DFT results

| Compound | Symmetry | Theory | Calculated band gap Eg [eV] | experiment |
|---|---|---|---|---|
| RbPb2Br5 | I4/mcm | HSE06 | 3.8 | optical gap 3.36 eV (tetragonal (NH4)Pb2Br5 type, powder, 300 K, diffuse reflectance UV-Vis) |
| SrSiN2 | I-42d | HSE06 | 4.6 | SrSiN2 (P21/c): optical gap 4.2 eV (roughly, at an unstated temperature) |
| InLaO3 | P21/m, monoclinic | HSE06 | 3.8 | - |
| Zn2Ta2O7 | C2/m | GW (G0W0@r²SCAN) | 5.8 | - |